Computed values

formula  space group  lab value  functional  result
potassium cobalt oxide (K6Co2O5)  #136  -  r2SCAN+U  dω_max/dP 12.6 cm-1/GPa; Grüneisen parameter of the highest-frequency mode 0.78; minimum mode Grüneisen parameter γ_min (ω ≥ 50 cm-1) -1.6; bulk modulus of elasticity 40 GPa
bismuth gallium oxide (BiGaO3)  #99  -  r2SCAN  dω_max/dP 3.5 cm-1/GPa; Grüneisen parameter of the highest-frequency mode 0.58; minimum mode Grüneisen parameter γ_min (ω ≥ 50 cm-1) 0.22; bulk modulus of elasticity 108 GPa
Mg2CdTeSe2  Cmc21  -  r2SCAN+rVV10  dω_max/dP 9.3 cm-1/GPa; Grüneisen parameter of the highest-frequency mode 1.49; minimum mode Grüneisen parameter γ_min (ω ≥ 50 cm-1) -1.1; bulk modulus of elasticity 47 GPa
dysprosium(III) oxide (Dy2O3)  #206  bulk modulus = 150.6 GPa (polycrystal, sonic resonance)  r2SCAN  dω_max/dP 5.3 cm-1/GPa; Grüneisen parameter of the highest-frequency mode 1.39; minimum mode Grüneisen parameter γ_min (ω ≥ 50 cm-1) -0.9; bulk modulus of elasticity 156 GPa
BaTh(PO4)2  #15  -  r2SCAN  dω_max/dP 5.2 cm-1/GPa; Grüneisen parameter of the highest-frequency mode 0.35; minimum mode Grüneisen parameter γ_min (ω ≥ 50 cm-1) -3.2; bulk modulus of elasticity 74 GPa
NaGdO2  I41/amd  -  r2SCAN  dω_max/dP 2.5 cm-1/GPa; Grüneisen parameter of the highest-frequency mode 0.55; bulk modulus of elasticity 89 GPa
cesium magnesium hydride (Cs2MgH4)  #139  -  r2SCAN  dω_max/dP 41.4 cm-1/GPa; Grüneisen parameter of the highest-frequency mode 0.66; minimum mode Grüneisen parameter γ_min (ω ≥ 50 cm-1) 0.21; bulk modulus of elasticity 17 GPa
Ba2CuO4  I4/mmm  -  r2SCAN  dω_max/dP 6.0 cm-1/GPa; Grüneisen parameter of the highest-frequency mode 1.28; minimum mode Grüneisen parameter γ_min (ω ≥ 50 cm-1) 1.04; bulk modulus of elasticity 99 GPa